Calculated properties

With r2SCAN+D4, we obtain for trigonal AlTa4Se9 [P3m1] an atomic volume of 29.2 Å3/atom.

With DFT (r2SCAN), we obtain for trigonal HgB4Se4 [P-3m1] a density of 5.65 g/cm³, a signed distance to the hull of all other phases (positive above) of 64 meV atom⁻¹ and a cohesive energy E_c of 4.10 eV/atom.

Calculations on tetragonal Na2CdSiSe4 [P-421m] with DFT (r2SCAN) yield a magnetization M of 0.00 μB per atom.

Calculations on tetragonal AuIn3As2Te2 [P-4m2] with DFT (r2SCAN) yield a density of 6.36 g/cm³, a signed distance to the hull of all other phases (positive above) of 28 meV atom⁻¹, a cohesive energy E_c of 2.95 eV/atom and a DOS at E_F of 0.01 per eV per atom.

Calculations on orthorhombic BeGeN2 [Pmc21] with DFT (r2SCAN) yield a clamped-ion permittivity ε_∞ computed with the r2SCAN functional of 4.90.

With DFT (r2SCAN), we obtain for CsGdOs4Si2As2 [P4/mmm] (remark: the magnetic order is undecided) a highest magnetic moment on any atom of 7.05 μB, a magnetic polarization J of 0.00 T, a spin polarization ratio at the Fermi energy (absolute value) of 0.00 % and a FM stabilisation energy against the most favourable competing order of -1 meV per magnetic atom.

Calculations on trigonal Mg2Al7 [P-31m] with DFT (r2SCAN) yield a magnetization M of 0.00 μB per atom.

Calculations on hexagonal LiHgAl3Si3O12 [P63] with DFT (r2SCAN) yield a magnetization M of 0.00 μB per atom.

With DFT (r2SCAN), we obtain for monoclinic Ba3WO6 [Cc] a density of 6.99 g/cm³, a signed distance to the hull of all other phases (positive above) of -27 meV atom⁻¹ and a cohesive energy E_c of 6.05 eV/atom.

Calculations on a (010)-oriented orthorhombic MgCoGa2 surface [Pnma] (nonmagnetic calculation) with DFT (r2SCAN) yield a work function of 3.94 eV.

With DFT (r2SCAN), we obtain for cubic BaSrHfGeO6 [F-43m] an atomic volume of 12.7 Å3/atom.

With DFT (r2SCAN), we obtain for tetragonal MgPd [P4/mmm] an atomic volume of 15.7 Å3/atom. In the lab, MgPd (Pm-3m) shows a volume of 15.78 Å³/atom (diffraction).

Calculations on a (10-10)-oriented hexagonal ZrTaN2 surface [P63/mmc] with DFT (r2SCAN) yield a work function of 3.36 eV.

Calculations on double perovskite Ca3WO6 (compare: structure) with DFT (PBEsol) yield a V_0 (PBEsol) of 12.68 Å3/atom and a PBEsol formation enthalpy ΔH_f at 0 K of -2.893 eV/atom. As measured, it has a volume of 12.91 Å³/atom (diffraction) and a formation enthalpy of -2933 kJ/mol (298 K).

Calculations on a (111)-oriented tetragonal CoNi3Si8 surface [I4/mmm] (nonmagnetic calculation) with DFT (r2SCAN) yield a surface energy γ of 1.49 J/m2.

Calculations on IrPd11Au4Sn12Sb4 [Cm] with DFT (r2SCAN) yield a magnetization M of 0.00 μB per atom.

Calculations on monoclinic ZnPtV2O8 [C2/m] with r2SCAN+U yield a bulk modulus B_0 of 89 GPa.

Calculations on monoclinic Ta8AsS [C2/m] with DFT (r2SCAN) yield a bulk modulus B_0 of 166 GPa.

With hybrid DFT (HSE06), we obtain for trigonal SrBi2O6 [P-31m] a theoretical smallest direct gap of 2.91 eV.

With DFT (r2SCAN), we obtain for tetragonal Co2Be3Si [P4mm] a density of 5.29 g/cm³, a signed distance to the hull of all other phases (positive above) of 83 meV atom⁻¹, a cohesive energy E_c of 4.50 eV/atom and a DOS at E_F of 0.27 per eV per atom.

Calculations on BaTiSb2 [I-42d] with HSE06+D3 yield an atomic volume of 32.6 Å3/atom.

Calculations on a (112)-oriented monoclinic La2BiO2 surface [P21/c] with DFT (r2SCAN) (remark: perhaps lowered by a distortion) yield a surface energy γ of 0.70 J/m2.

With DFT (r2SCAN), we obtain for monoclinic BaZr4N6 [P2/m] an atomic volume of 15.5 Å3/atom.

With DFT (r2SCAN), we obtain for a (110)-oriented cubic Ti3Ir2SnO surface [Fd-3m] a work function of 4.34 eV.

Calculations on hexagonal MoTeSe [P-6m2] (start: r²SCAN) with G₀W₀@r2SCAN yield a minimum over k of E_c(k) − E_v(k) in r2SCAN-based G0W0 of 0.73 eV and an energy of the minimum direct gap above E_g in r²SCAN-based G₀W₀ of 0.00 eV.

Calculations on orthorhombic CaMnAlO4 [Pnma] with r2SCAN+U yield a ΔE_f of -2.88 eV/atom.

Calculations on a (10-116)-oriented rhombohedral Dy2Mg2NiCuBi4 surface [R3m] with RPBE (remark: relaxed again to a volume 13% larger than its try's) yield a RPBE adsorption energy of H of -0.32 eV.

With r2SCAN+rVV10, we obtain for triclinic Ge4V4Re2O25 [P-1] a ΔE_f of -1.99 eV/atom.

Calculations on Bi23MoAs8Te24 [Cm] with r2SCAN+rVV10 yield a rigidity modulus of 16 GPa and a Young's modulus (Y) of 40 GPa.

With DFT (r2SCAN), we obtain for trigonal Y9Hf10N20 [P-3m1] (substrate: Si(111)) a lattice mismatch strain with Si(111) at the best simple match of 15.0 %, an in-plane strain for the best match to the Si(111) substrate without symmetry breaking of 0.4 %, an ε_misfit for the best simple lattice match to Si(111) without symmetry breaking of 15.0 % and a MCIA on the silicon (111) substrate for mismatch up to 2% of 39 Å².

With DFT (r2SCAN), we obtain for the (110) surface of InTaO4 [I41md] a surface energy γ of 1.14 J/m2.

Calculations on monoclinic GaAlC2H6Te2 [P2] with DFT (r2SCAN) yield a magnetization M of 0.00 μB per atom.